Q: What does PET-OMAD-S (machine-learned potential) give for indium antimonide-I?
A: The shear modulus (VRH average) is 23.43 GPa, the VRH-averaged elastic modulus E is 60.56 GPa, the elastic constant C$_{11}$ is 69.50 GPa, the elastic constant C$_{12}$ is 38.18 GPa, the elastic constant C$_{44}$ is 30.70 GPa and the Hill-averaged Poisson ratio is 0.292.
In experiments on it, the shear modulus is 22.1 GPa (isotropic average of measured elastic constants), the Young's modulus is 61.9 GPa (zincblende, isotropic polycrystal average), the C11 is 64.7 GPa (single crystal, 298 K), the C12 is 36.7 GPa (ZnS type, single crystal, adiabatic), the C44 is 30.2 GPa (cubic, single crystal, 298 K) and the Poisson's ratio is 0.298 (isotropic average of measured elastic constants).

Task: estimate the PET-MAD-S 1.6 (machine-learned potential) result for GaN$_3$ScY (space group P3m1, trigonal) (lattice fixed to that of ScInGaN$_3$).
Answer: elastic constant C$_{44}$ 115.9 GPa, Hill-averaged Poisson ratio 0.282, longitudinal wave speed c$_L$ in a polycrystal 8.139 km s⁻¹, polycrystalline shear wave velocity 4.484 km s⁻¹ and θ$_D$^el 668.2 K